Task: estimate the HSEsol result for a (11-20) slab of tantalum(III) nitride (thickness ~7 Å, W replacing the outermost Ta atoms).
Answer: calculated band gap Eg 0.00 eV

Q: What does WC give for YInSc2N4 [Pmm2]?
A: The calculated band gap Eg is 0.66 eV.

Task: estimate the HSE06@PBE result for MgZn5S2Se3Te [No. 6].
Answer: calculated band gap Eg 1.72 eV

Task: estimate the hybrid DFT (HSE06) result for Sc3In2Ga3BAl3N12 [No. 143].
Answer: calculated band gap Eg 2.85 eV

Q: What does r2SCAN+D3(BJ) give for an isolated sheet of ZrSn2S6 [No. 12] (1-layer-thick film)?
A: The calculated band gap Eg is 1.35 eV.

Q: What does DFT-PBEsol give for monoclinic gallium sesquioxide (100) (6.0 Å thick layer)?
A: The calculated band gap Eg is 2.22 eV.
Experimentally, bulk Ga2O3 (β, C2/m) has an optical gap of 4.7 eV (single crystal, (100) face, UV transmission).

Task: estimate the PBEsol+D3 result for ordered Mg0.75Zn0.25S [No. 166].
Answer: calculated band gap Eg 1.77 eV

Q: What does hybrid DFT (HSE06) give for SrCaPbTiO6 [No. 82]?
A: The calculated band gap Eg is 3.17 eV.

Q: What does DFT (r2SCAN) give for elemental rhodium (111) (10.9 Å thick layer)?
A: The calculated band gap Eg is 0.00 eV.
In experiments on bulk Rh (Fm-3m), the band gap is 0 eV (a metal, no gap).

Task: estimate the HSE06@PBE result for Pb2SnS3 (010) [No. 11] (8.4 Å thick layer).
Answer: calculated band gap Eg 1.92 eV

Task: estimate the DFT-PBEsol result for In2CS (11-20) [No. 156] (3.8 Å thick layer).
Answer: calculated band gap Eg 1.09 eV

Q: What does HSE06@PBE give for RbGaSeTe [No. 69]?
A: The calculated band gap Eg is 1.85 eV.

Q: What does optB88-vdW give for a (001) film of BaCl2 (about 9 Å thick, with F for the outermost Cl)?
A: The calculated band gap Eg is 4.70 eV.

Task: estimate the DFT-PBEsol result for MgCdSSe (11-20) [No. 156] (6.3 Å thick layer).
Answer: calculated band gap Eg 2.41 eV

Q: What does hybrid DFT (HSE06) give for Ga5Sb2P2As [No. 6]?
A: The calculated band gap Eg is 1.00 eV.

Task: estimate the DFT-PBE result for the (100) surface of MnP-type NiSi [Pnma] (7.6 Å film).
Answer: calculated band gap Eg 0.00 eV
In the lab, bulk NiSi (Pnma) shows a band gap of 0 eV (a metal, no gap).

Q: What does DFT-PBE give for gallium monophosphide (11-20) [No. 166] (3.9 Å thick layer)?
A: The calculated band gap Eg is 0.72 eV.
As measured, GaP (phase not stated) has a band gap of 2.26 eV (indirect, p-type).

Q: What does HSE06@PBE give for Ge2Bi2S2Te3 [No. 8] (remark: doubtful: the k-points may have missed a band edge, or a crossing of bands)?
A: The calculated band gap Eg is 0.39 eV.

Task: estimate the DFT-PBEsol result for KNa5Sb2 [P3m1].
Answer: calculated band gap Eg 0.39 eV

Q: What does vdW-DF give for zirconium(IV) oxide (100) [No. 137] (5.4 Å thick layer)?
A: The calculated band gap Eg is 2.51 eV.
In the lab, bulk ZrO2 (tetragonal, P42/nmc) shows a band gap of 5.8 eV.

Task: estimate the hybrid DFT (HSE06) result for beta-tritin tetranitride (0001) [No. 176] (8.6 Å thick layer).
Answer: calculated band gap Eg 1.05 eV
Experimentally, bulk Sn3N4 (Fd-3m) has a band gap of 1.6 eV (powder, soft X-ray absorption and emission spectroscopy).

Q: What does HSE06@PBE give for α-cristobalite silicon(IV) oxide (101) (8.0 Å thick layer)?
A: The calculated band gap Eg is 7.39 eV.
Experimentally, bulk SiO2 (amorphous, fused silica) has a band gap of 9.0 eV (298 K).

Task: estimate the DFT (LDA) result for SrAlGe [P-6m2].
Answer: calculated band gap Eg 0.00 eV
In the lab, SrAlGe (P-6m2) shows a band gap of 0 eV (a metal, no gap).

Q: What does hybrid DFT (HSE06) give for YScTa2O8 [No. 1]?
A: The calculated band gap Eg is 4.82 eV.

Q: What does hybrid DFT (HSE06) give for Pb4CdTe5 (110) [No. 87] (21.2 Å thick layer)?
A: The calculated band gap Eg is 1.00 eV.

Q: What does BLYP give for Al3InP2AsSb [No. 25]?
A: The calculated band gap Eg is 0.65 eV.

Task: estimate the DFT (r2SCAN) result for the (111) surface of Ir2P [Fm-3m] (9.7 Å film).
Answer: calculated band gap Eg 0.00 eV

Q: What does PBEsol+D3 give for zinc monoxide?
A: The calculated band gap Eg is 0.85 eV.
Experimentally, ZnO (P63mc) has a band gap of 3.35 eV (wurtzite, 300 K, direct).

Q: What does HSEsol give for ordered Sc0.5In0.5N (110) [No. 123] (9.1 Å thick layer)?
A: The calculated band gap Eg is 0.94 eV.

Q: What does r2SCAN+D3(BJ) give for an isolated sheet of Hf2SSe2Te [No. 6] (2 layers thick)?
A: The calculated band gap Eg is 0.35 eV.

Task: estimate the HSE06@PBE result for Cs2SnBr2I4 (110) [No. 44] (13.2 Å thick layer).
Answer: calculated band gap Eg 1.33 eV
Experimentally, Cs2SnBr2I4 (alloy, Fm-3m) has an optical gap of 1.4 eV (film, UV-vis-NIR absorption edge).

Q: What does PBE+rVV10L give for SrRuO3 [Pnma]?
A: The calculated band gap Eg is 0.00 eV.
In the lab, it shows a band gap of 0 eV (a metal, no gap).